DFT results

Q: What does DFT (PBE) give for the Co-Pt-Fe compound CoPt2Fe (P4/mmm) (in the unit cell of CoNi2Fe)?
A: The Fermi-level density of states is 0.762 states/eV per atom, the average v_F is 3.929 10⁵ m/s, the spin polarization near E_F is -3.58 % and the largest single-site spin moment (m_max) is 2.662 μ_B.

Q: What does DFT (PBEsol) give for yttrium scandium gallium oxide (YScGa2O6) (R3)?
A: The E_f is -2.73 eV/atom.

Task: estimate the PET-OMat-S (machine-learned potential) result for NbTiAl10 (P312).
Answer: average volume per atom 16.3 Å³ per atom

Q: What does DFT-LDA give for lanthanum yttrium aluminum oxide (LaYAl2O6) (R32) (+1.2% [11-20] uniaxial strain) (remark: doubtful: the cells may differ in a second way, such as a distortion that only some of them made, so their differences needn't come from the stated change)?
A: The direction-averaged hole mass m_h (harmonic mean) is 1.030 m_0.

Q: What does DFT-LDA give for ZrTiO4 (Cmmm) (+3% uniaxial strain along [001], other dimensions held)?
A: The average nearest-neighbor distance ⟨d_NN⟩ is 1.990 Å, the minimum distance from Zr to its nearest neighbors is 2.085 Å and the longest Zr bond length in the first coordination shell is 2.094 Å.

Task: estimate the DFT-LDA result for CaZnO2 (C2/m).
Answer: conduction-band effective mass 0.35 m_0

Q: What does DFT-LDA give for wurtzite Si0.5Ge0.5 (P63mc)?
A: The average volume per atom is 21.1 Å³ per atom.

Task: estimate the MACE-MPA-0 (machine-learned potential) result for GdAgS2 (R3m) (-2.4% biaxial strain in the (0001) plane).
Answer: average volume per atom 26.2 Å³ per atom
As measured, unstrained GdAgS2 (P21) has a volume of 22.65 Å³/atom (diffraction).

Task: estimate the hybrid DFT (HSE06) result for a two-dimensional crystal of titanium tribromide (TiBr3) (in-plane strain: -1.5%, biaxial).
Answer: net spin moment 0.25 μB/atom

Task: estimate the DFT-LDA result for potassium sodium manganese chloride (K3NaMnCl6) (R-3c) (spin polarization neglected).
Answer: average volume per atom 22.3 Å³ per atom
In experiments on K3NaMnCl6 (R-3c), the volume is 26.80 Å³/atom (diffraction).

Q: What does DFT (PBEsol) give for trizinc diantimonide (Zn3Sb2) (Pn-3m) (remark: doubtful)?
A: The density of states within about 0.2 eV of the Fermi energy is 0.208 states/eV per atom.

Task: estimate the GFN1-xTB (tight binding) result for ordered InP0.25As0.75 (Fmm2).
Answer: average volume per atom 27.7 Å³ per atom

Task: estimate the DFT (PBE) result for lanthanum disilicide (LaSi2) (P6/mmm) (remark: without LO-TO splitting).
Answer: highest Γ-point phonon frequency 370 1/cm

Task: estimate the DFT (PBE) result for ordered Sc0.5Al0.5N (P4/mmm) (biaxially strained by +2% in the (001) plane).
Answer: strain energy 9.650 meV/atom and avg. in-plane stress (+ = tension) 7.377 GPa

Q: What does PBE+D3(BJ) give for InVS2Se2 (Cm)?
A: The minimum distance from S to its nearest neighbors is 2.331 Å and the longest S bond length in the first coordination shell is 2.696 Å.

Task: estimate the Tersoff (force field) result for GeSi5 (P3m1) (-1% uniaxial strain along [0001]).
Answer: strain energy 1.073 meV/atom and uniaxial stress σ (positive in tension) -1.676 GPa

Q: What does SevenNet-0 (machine-learned potential) give for L12 CuNi3?
A: The average volume per atom is 11.0 Å³ per atom.

Q: What does hybrid DFT (HSE06) give for cubic LaFeO3 (Pm-3m) (at 6 GPa) (remark: doubtful)?
A: The largest single-site spin moment (m_max) is 4.251 μ_B.
In experiments on LaFeO3 (orthorhombic perovskite, Pnma) at ambient pressure, the ordered moment is 3.9 μB (for Fe).

Task: estimate the DFT-LDA result for tin ditelluride (SnTe2) (Fd-3m) (biaxially strained by +3% in the (001) plane) (remark: doubtful).
Answer: strain energy 4.806 meV/atom

Q: What does MACE-MPA-0 (machine-learned potential) give for barium zirconium titanium oxide (Ba3Zr2TiO9) (P4/mmm)?
A: The average volume per atom is 14.7 Å³ per atom.

Q: What does DFT (PBE) give for In2GaAs2Sb (P-3m1)?
A: The calculated bandgap is 0.00 eV.

Q: What does DFT (PBEsol) give for ordered ZnTe0.75Se0.25 (P-43m)?
A: The average volume per atom is 26.5 Å³ per atom.

Task: estimate the DFT (PBE) result for hafnium tin carbide (HfSnC2) (Cm) (shear strain of +1.5% between the [010] and [001] directions).
Answer: calculated bandgap 1.78 eV

Q: What does DFT (PBE) give for CdZnTe2 (R3m) (-2% biaxial strain in the (0001) plane)?
A: The strain component in the direction normal to (0001) is 1.369 %.

Task: estimate the PET-MAD-S 1.6 (machine-learned potential) result for magnesium cadmium oxide (Mg5CdO6) (C2/m) (biaxially strained by +1.5% in the (001) plane).
Answer: strain energy 4.824 meV/atom and avg. in-plane stress (+ = tension) 4.994 GPa

Q: What does rev-vdW-DF2 give for Hf3MoC4 (R-3m)?
A: The density of states within about 0.2 eV of the Fermi energy is 0.216 states/eV per atom.

Q: What does DFT (PBEsol) give for PdNi3Ge2Si2 (Pm) (+2% uniaxial strain along [001])?
A: The density of states within about 0.2 eV of the Fermi energy is 0.316 states/eV per atom, the strain energy is 1.618 meV/atom and the uniaxial stress σ (positive in tension) is 1.870 GPa.

Q: What does MACE-MPA-0 (machine-learned potential) give for SrBi2O6 (P-31m) (+3% uniaxial strain along [0001])?
A: The strain energy is 2.811 meV/atom and the uniaxial stress σ (positive in tension) is 1.820 GPa.

Q: What does DFT (PBEsol) give for cobalt (Co) (Fm-3m) (FM)?
A: The density of states within about 0.4 eV of the Fermi energy is 1.144 states/eV per atom, the spin polarization near E_F is -61.17 % and the largest single-site spin moment (m_max) is 1.618 μ_B.
As measured, Co (cubic close-packed (fcc), nanocrystalline, Fm-3m) has an ordered moment of 1.8 μB (film, 21.6 nm, for Co, 300 K, SQUID magnetometry).

Q: What does SevenNet-0 (machine-learned potential) give for the Pt-Cu-Al compound PtCuAl2 (P21) (shear strain of +3.6% between the [100] and [010] directions)?
A: The strain energy is 1.709 meV/atom and the shear stress τ is 1.028 GPa.

Task: estimate the PBE+D3(BJ) result for Ti2CS2 (I4/mmm) (under an applied pressure of 8 GPa) (remark: doubtful).
Answer: density of states within about 0.2 eV of the Fermi energy 0.297 states/eV per atom

Q: What does PBE+D3 give for Li3Bi (P63/mmc) (-2.4% uniaxial strain along [0001], other dimensions held)?
A: The conduction-band effective mass is 0.27 m_0.